Computed values

Formula  Space group  System  Theory  Remark  Result  expt.
Ba3La6CoCu2  P-31c  -  HSE06  -  calculated bandgap 0.00 eV  -
Ti6PdIn  Pm-3  under an applied pressure of 1.5 GPa  PBEsol  -  volume 16.2 Å3/atom  -
Fe6C3N2  R-3m  lattice fixed to that of Al6C3N2  PBEsol  doubtful  magnetic moment 0.43 μ_B/atom  -
PbGe3C2  P3m1  -2.25% biaxial strain in the (11-20) plane  HSE06  -  DOS within ~0.2 eV of EF 0.077 states/eV per atom  -
UAu4Al  F-43m  -  r2SCAN  -  volume 20.0 Å3/atom  -
In2Al2SbAs3  Cmmm  -  r2SCAN+rVV10  doubtful  589 nm extinction coefficient 2.369  -
Sb3InTe6  R3m  -  r2SCAN+D3(BJ)  -  crystallographic density Dx 6.404 g/cc; average distance from each atom to its closest neighbor 3.003 Å; lattice parameter a 4.279 Å; cell length c 61.12 Å; average distance from the Sb site to its 6 nearest neighbors 3.079 Å  -
Ba4Ca2SnGeTe8  C2/m  -  HSE06  -  calculated bandgap 2.08 eV  -
SrAuAs  P-6m2  (0001) in-plane biaxial strain of +2.4%  LDA  -  DOS within ~0.2 eV of EF 0.049 states/eV per atom; strain energy per atom 16.57 meV/atom; average of the two in-plane principal stresses (tension taken as positive) 4.677 GPa  -
scheelite-type NaO4I  -  (001) in-plane biaxial strain of +1%  LDA  -  volume 13.2 Å3/atom  unstrained NaO4I (I41/a): volume 14.18 Å³/atom (diffraction)
NpAs  Fm-3m  -  SCAN+rVV10  -  magnetic moment 1.98 μ_B/atom  -
Ba3HfZr2As6  C2/m  -  HSE06  -  E_form -1.27 eV/atom  -